Compound  Space group  System  Method  Remark  Result  experiment
ScBa2O3  Immm  -0.75% strain applied along the [001] axis  DFT-PBEsol  -  D(E) averaged from about 0.2 eV below to about 0.2 eV above EF 0.136 states/eV per atom; E(ε) − E(0) 0.435 meV atom⁻¹; σ (uniaxial, tension positive) -1.048 GPa  -
Tl2Ba2O5  Ima2  -  HSEsol+SOC  -  calculated band gap 0.00 eV  -
K3HCl2  P-3m1  -  r2SCAN+rVV10  -  hole effective mass mh* harmonically averaged over directions 5.439 mₑ  -
Ag5ScSi  P4/mmm  -  MS-PBEl  -  formation enthalpy 0.01 eV per atom  -
CoFe2  P-3m1  -1.5% isotropic strain within the (0001) plane  EAM (force field)  without LO-TO splitting  highest-frequency Γ mode without LO–TO splitting 310 cm-1  -
half-Heusler lithium zinc phosphide  -  -  DFT-PBEsol  without LO-TO splitting  highest-frequency Γ mode without LO–TO splitting 379 cm-1  highest zone-centre phonon = 363 cm⁻¹ (Raman scattering)
Zr6CSb  R-3  -  DFT-PBEsol  without LO-TO splitting  highest-frequency Γ mode without LO–TO splitting 609 cm-1  -
calcium bismuthide  P-3m1  -  PBEsol+D3(BJ)  -  formation enthalpy -0.90 eV per atom  formation enthalpy = -0.928 eV/atom (La2O3 type (D5_2), 298 K)